Calculated properties

[GGA-PBEsol] SnGeSi (space group P1), Mg substituting for Sn (next to 3 Ge and 1 Si), 1 in 8: lattice parameter a = 4.067 Å, b = 7.238 Å, lattice parameter c = 11.08 Å, average nearest-neighbor distance at the 4-coordinate dopant site = 2.609 Å, volume change per atom = -0.573 %
[GGA-PBE] rock-salt HfC (space group Fm-3m), O substituting for C, 1 in 16: lattice parameter a = 4.643 Å, average nearest-neighbor distance at the 6-coordinate dopant site = 2.374 Å, volume change per atom = -0.266 %
[GGA-PBEsol] rhombohedral CsPt2Se3 (space group R-3m): lattice parameter a = 7.431 Å, lattice parameter c = 20.96 Å, calculated density = 7.555 g cm⁻³, avg. NN distance rNN = 2.630 Å, average distance from Cs to its 19 nearest neighbors = 4.063 Å
[GGA-PBE] LiBr (space group I4/mmm), Se substituting for Br, under +2% of biaxial strain in the (001) plane, 1 in 16: lattice parameter a = 3.973 Å, lattice parameter c = 5.468 Å, average nearest-neighbor distance at the 6-coordinate dopant site = 2.759 Å, volume change per atom = 0.720 %
[GGA-PBE] orthorhombic AlSb (space group Cmc2_1), (11-20) biaxial strain, ε∥ = +1.2%: lattice parameter a = 4.364 Å, b = 7.702 Å, lattice parameter c = 7.320 Å
[GGA-PBEsol] rock-salt ZrN (space group Fm-3m): lattice parameter a = 4.551 Å, calculated density = 7.413 g cm⁻³, avg. NN distance rNN = 2.276 Å, min. internuclear distance = 2.276 Å [measured: a = 4.575 Å, density = 7.35 g/cm³ (theoretical full density)]
[GGA-PBEsol] cubic Fe3Si (space group Fm-3m): lattice parameter a = 5.556 Å, calculated density = 7.575 g cm⁻³, avg. NN distance rNN = 2.406 Å, min. internuclear distance = 2.406 Å [measured: a = 5.655 Å (BiF3 type (D03)), density = 7.191 g/cm³ (single crystal, 293 K)]
[r²SCAN+rVV10] hexagonal BN (space group P-6m2), Si atom occupying a N lattice site (site 1 of 2), site fraction 1/24: lattice parameter a = 2.511 Å, lattice parameter c = 7.215 Å, average nearest-neighbor distance at the 3-coordinate dopant site = 1.921 Å, volume change per atom = 11.86 %